With PET-OMat-S (machine-learned potential), we obtain for ordered Ge₀.₂Si₀.₈C (I4̄m2) a G_Hill of 173.1 GPa, an E_VRH of 402.5 GPa, a stiffness matrix element C11 of 461.0 GPa, a stiffness matrix element C12 of 18.29 GPa, a stiffness matrix element C13 of 117.3 GPa and a stiffness matrix element C33 of 360.2 GPa. Calculations on open-framework Si (Si24) with GFN1-xTB (tight binding) yield a G_Hill of 33.36 GPa, an E_VRH of 86.64 GPa, an E − E(diamond structure) of 126.6 meV/atom, a ν (Hill average) of 0.299 and a hardness (Vickers, empirical estimate) of 5.037 GPa. Measurements on Si (Fd-3m) find a shear modulus of 66.7 GPa (298 K, Voigt-Reuss-Hill average), a Young's modulus of 165 GPa, a Poisson's ratio of 0.279 and a Vickers hardness of 12 GPa. Calculations on In2PAs (P3m1) with PBEsol yield a G_Hill of 28.41 GPa, an E_VRH of 73.67 GPa, a stiffness matrix element C11 of 101.5 GPa, a stiffness matrix element C12 of 45.00 GPa, a stiffness matrix element C13 of 33.11 GPa and a stiffness matrix element C33 of 117.8 GPa. Calculations on TiW2CN2 (Amm2) with PET-OMat-S (machine-learned potential) yield a G_Hill of 192.7 GPa, an E_VRH of 481.3 GPa, a ν (Hill average) of 0.249, a longitudinal acoustic velocity (polycrystalline average) of 6.861 km s⁻¹, a shear sound speed (polycrystalline) of 3.967 km s⁻¹ and a Debye temperature ΘD from the average sound velocity of 602.6 K. Calculations on the niobium titanium oxide Nb₃TiO₈ (Cmmm) with SevenNet-0 (machine-learned potential) yield a G_Hill of 69.55 GPa, an E_VRH of 188.9 GPa, a ν (Hill average) of 0.358, a longitudinal acoustic velocity (polycrystalline average) of 7.711 km s⁻¹, a shear sound speed (polycrystalline) of 3.627 km s⁻¹ and a Debye temperature ΘD from the average sound velocity of 532.4 K. Calculations on the hafnium niobium carbide Hf₃Nb₂C₅ (R3̄m) with MACE-MPA-0 (machine-learned potential) yield a G_Hill of 192.4 GPa, an E_VRH of 474.1 GPa, a stiffness matrix element C11 of 541.2 GPa, a stiffness matrix element C12 of 159.9 GPa, a stiffness matrix element C13 of 179.4 GPa and a stiffness matrix element C33 of 533.8 GPa. Calculations on the titanium palladium gallium boride Ti₃Pd₃Ga₂B (Amm2) with PET-OMat-S (machine-learned potential) yield a G_Hill of 56.43 GPa and an E_VRH of 148.3 GPa. Calculations on rock-salt PbTe (Fm-3m) with PET-MAD-S 1.6 (machine-learned potential) yield a G_Hill of 20.13 GPa, an E_VRH of 51.42 GPa, a stiffness matrix element C11 of 104.3 GPa, a stiffness matrix element C12 of 5.45 GPa, a stiffness matrix element C44 of 9.90 GPa and a ν (Hill average) of 0.277. In the lab, PbTe (Fm-3m) shows a shear modulus of 22.6 GPa, a Young's modulus of 58 GPa, a C11 of 104 GPa (rock salt, 300 K), a C12 of 7.7 GPa (300 K), a C44 of 13 GPa (rock salt, 300 K) and a Poisson's ratio of 0.26. With PET-OMat-S (machine-learned potential), we obtain for ZnTi₄SiC₂ (P6̄m2) a G_Hill of 86.00 GPa, an E_VRH of 212.9 GPa, a stiffness matrix element C11 of 271.6 GPa, a stiffness matrix element C12 of 86.02 GPa, a stiffness matrix element C13 of 63.18 GPa and a stiffness matrix element C33 of 254.4 GPa. With SevenNet-0 (machine-learned potential), we obtain for InScSi₂O₇ (C2) a G_Hill of 60.96 GPa and an E_VRH of 161.1 GPa. Calculations on Hf₂Ge₂SeS (P4mm) with PET-OMAD-S (machine-learned potential) yield a G_Hill of 70.98 GPa, an E_VRH of 178.5 GPa, a stiffness matrix element C11 of 199.9 GPa, a stiffness matrix element C12 of 96.62 GPa, a stiffness matrix element C13 of 74.14 GPa and a stiffness matrix element C33 of 212.5 GPa. With PET-OMat-S (machine-learned potential), we obtain for intermetallic Au₃PdSn₄ (P2/m) a G_Hill of 15.57 GPa and an E_VRH of 43.54 GPa. With PET-OMat-S+D3(BJ) (machine-learned potential), we obtain for Bi₃SbSeTe₅ (Cm) a G_Hill of 18.06 GPa, an E_VRH of 46.46 GPa, a ν (Hill average) of 0.286, a longitudinal acoustic velocity (polycrystalline average) of 2.835 km s⁻¹, a shear sound speed (polycrystalline) of 1.552 km s⁻¹ and a Debye temperature ΘD from the average sound velocity of 161.5 K. Calculations on In₄N₃P (P4̄3m) with r2SCAN yield a G_Hill of 44.85 GPa, an E_VRH of 118.9 GPa, a stiffness matrix element C11 of 150.0 GPa, a stiffness matrix element C12 of 94.93 GPa, a stiffness matrix element C44 of 62.17 GPa and a ν (Hill average) of 0.325. Calculations on fcc Fe (Fm-3m) with MACE-MPA-0 (machine-learned potential) (remark: not the ground state) yield a G_Hill of 75.58 GPa, an E_VRH of 162.2 GPa, a stiffness matrix element C11 of 113.7 GPa, a stiffness matrix element C12 of 38.24 GPa and a stiffness matrix element C44 of 120.0 GPa. As measured, it has a Young's modulus of 120 GPa (austenite (fcc), 1185 K, dynamic technique), a C11 of 154 GPa (γ (fcc), single crystal, 1428 K, adiabatic, approximate), a C12 of 122 GPa (fcc, 1428 K) and a C44 of 77 GPa (fcc, 1428 K). As measured, Fe (bcc, Im-3m) has a shear modulus of 83 GPa. Calculations on the barium strontium niobium oxide Ba₂SrNb₃O₉ (P3̄m1) with MACE-MPA-0 (machine-learned potential) yield a G_Hill of 72.03 GPa, an E_VRH of 187.9 GPa, a stiffness matrix element C11 of 252.0 GPa, a stiffness matrix element C12 of 106.3 GPa, a stiffness matrix element C13 of 122.4 GPa and a stiffness matrix element C33 of 234.7 GPa. Calculations on YPt3B (R-3m) with PET-OMat-S (machine-learned potential) yield a G_Hill of 45.20 GPa, an E_VRH of 124.8 GPa, a ν (Hill average) of 0.380, a longitudinal acoustic velocity (polycrystalline average) of 4.102 km s⁻¹, a shear sound speed (polycrystalline) of 1.802 km s⁻¹ and a Debye temperature ΘD from the average sound velocity of 238.7 K. Calculations on intermetallic AgCu₅Al₂ (Amm2) with SevenNet-l3i5 (machine-learned potential) yield a G_Hill of 27.74 GPa and an E_VRH of 77.28 GPa. With PBE+D3(BJ), we obtain for ZrSiTe (P4/nmm) (remark: doubtful) a G_Hill of 63.63 GPa, an E_VRH of 153.7 GPa, a stiffness matrix element C11 of 203.9 GPa, a stiffness matrix element C12 of 55.12 GPa, a stiffness matrix element C13 of 66.67 GPa and a stiffness matrix element C33 of 82.14 GPa. Calculations on In₃P₂As (I4̄m2) with PET-OMAD-S (machine-learned potential) yield a G_Hill of 29.12 GPa, an E_VRH of 75.43 GPa, a stiffness matrix element C11 of 107.6 GPa, a stiffness matrix element C12 of 28.42 GPa, a stiffness matrix element C13 of 48.86 GPa and a stiffness matrix element C33 of 85.23 GPa. Calculations on the tungsten oxide WO₂ (P4₂/mnm) (with the lattice vectors of SnO₂) with PET-OMAD-S (machine-learned potential) yield a G_Hill of 53.88 GPa, an E_VRH of 146.6 GPa, a stiffness matrix element C11 of 226.7 GPa, a stiffness matrix element C12 of 172.7 GPa, a stiffness matrix element C13 of 156.6 GPa and a stiffness matrix element C33 of 177.5 GPa. With PBEsol, we obtain for the molybdenum oxide MoO₃ (Pm3̄m) (with the lattice vectors of ReO₃) a G_Hill of 119.2 GPa, an E_VRH of 307.3 GPa, a stiffness matrix element C12 of 55.61 GPa, a stiffness matrix element C44 of 61.41 GPa, a shear sound speed (polycrystalline) of 5.164 km s⁻¹ and a Debye temperature ΘD from the average sound velocity of 722.6 K. When unstrained MoO3 (Pnma) is measured, the Debye temperature is 340 K (calorimetric, specific heat). With MS2, we obtain for CsCl-type CsI (remark: doubtful: the smearing may have much effect on the result) a G_Hill of 4.62 GPa, an E_VRH of 12.25 GPa, a stiffness matrix element C11 of 15.80 GPa, a stiffness matrix element C12 of 9.50 GPa, a ν (Hill average) of 0.324 and a longitudinal acoustic velocity (polycrystalline average) of 2.010 km s⁻¹. As measured, CsI (Pm-3m) has a shear modulus of 7.37 GPa (CsCl type, 286 K, Hill average from single-crystal constants, ultrasonic pulse), a Young's modulus of 18 GPa, a C11 of 24.52 GPa (single crystal, 300 K), a C12 of 6.61 GPa (CsCl type, single crystal, 298 K), a Poisson's ratio of 0.26 (CsCl type) and a longitudinal speed of sound of 2.225 km/s (CsCl type, 286 K, Hill average from single-crystal constants, ultrasonic pulse). Calculations on half-Heusler ScAuSn (F-43m) with PET-MAD-S 1.6 (machine-learned potential) yield a G_Hill of 43.89 GPa, an E_VRH of 113.8 GPa, a stiffness matrix element C11 of 134.3 GPa, a stiffness matrix element C12 of 72.77 GPa, a stiffness matrix element C44 of 55.69 GPa and a ν (Hill average) of 0.297. Calculations on wurtzite InN (P63mc) with GFN1-xTB (tight binding) yield a G_Hill of 28.52 GPa, an E_VRH of 76.13 GPa, a stiffness matrix element C11 of 118.5 GPa, a stiffness matrix element C12 of 56.90 GPa, a stiffness matrix element C13 of 52.31 GPa and a stiffness matrix element C33 of 130.5 GPa. As measured, InN (P63mc) has a C12 of 104 GPa (298 K). As measured, InN (P63mc) has a C11 of 225 GPa (film, grazing-incidence inelastic x-ray scattering), a C13 of 108 GPa (film, grazing-incidence inelastic x-ray scattering) and a C33 of 265 GPa (film, grazing-incidence inelastic x-ray scattering). Calculations on intermetallic TaPtAl₂ (I4/mmm) with PET-OMat-S (machine-learned potential) yield a G_Hill of 21.28 GPa, an E_VRH of 61.20 GPa, a stiffness matrix element C11 of 226.4 GPa, a stiffness matrix element C12 of 155.7 GPa, a stiffness matrix element C13 of 155.8 GPa and a stiffness matrix element C33 of 156.6 GPa. With PBE+D3, we obtain for 3C-SiC (F4̄3m) a G_Hill of 188.2 GPa, an E_VRH of 438.8 GPa, an E − E(P63mc) of 0.27 meV/atom, a ν (Hill average) of 0.166 and a hardness (Vickers, empirical estimate) of 28.42 GPa. In the lab, SiC (F-43m) shows a shear modulus of 186 GPa (β), a Young's modulus of 450 GPa (polycrystal, CVD, average of commercial grades), a Poisson's ratio of 0.19 (β) and a microindentation hardness of 25.5 GPa (β). With PET-OMAD-S (machine-learned potential), we obtain for HfMoSi (P3m1) a G_Hill of 38.25 GPa, an E_VRH of 105.6 GPa, a stiffness matrix element C11 of 197.3 GPa, a stiffness matrix element C12 of 88.69 GPa, a stiffness matrix element C13 of 144.2 GPa and a stiffness matrix element C33 of 212.1 GPa. With PET-OMat-S (machine-learned potential), we obtain for SrZrSi2 (Amm2) a G_Hill of 39.13 GPa, an E_VRH of 94.24 GPa, a ν (Hill average) of 0.204, a longitudinal acoustic velocity (polycrystalline average) of 4.987 km s⁻¹, a shear sound speed (polycrystalline) of 3.040 km s⁻¹ and a Debye temperature ΘD from the average sound velocity of 351.3 K. With MACE-MPA-0 (machine-learned potential), we obtain for VTi₃CN₃ (Amm2) a G_Hill of 175.8 GPa, an E_VRH of 433.2 GPa, a ν (Hill average) of 0.232, a longitudinal acoustic velocity (polycrystalline average) of 9.565 km s⁻¹, a shear sound speed (polycrystalline) of 5.649 km s⁻¹ and a Debye temperature ΘD from the average sound velocity of 884.0 K. Calculations on ZnTe (F-43m) with PBEsol yield a G_Hill of 24.19 GPa, an E_VRH of 62.60 GPa, a stiffness matrix element C11 of 71.61 GPa, a stiffness matrix element C12 of 40.24 GPa and a stiffness matrix element C44 of 32.34 GPa. When it is measured, the shear modulus is 23.5 GPa, the Young's modulus is 61.3 GPa (bulk sample, nanoindentation), the C11 is 71.34 GPa (cubic, single crystal, 298 K), the C12 is 40.7 GPa (300 K) and the C44 is 31.1 GPa (cubic, single crystal, 298 K). With EAM (force field), we obtain for intermetallic NiAg₃ (P4/mmm) a G_Hill of 36.08 GPa, an E_VRH of 97.64 GPa, a ν (Hill average) of 0.353, a longitudinal acoustic velocity (polycrystalline average) of 3.988 km s⁻¹, a shear sound speed (polycrystalline) of 1.900 km s⁻¹ and a Debye temperature ΘD from the average sound velocity of 253.1 K.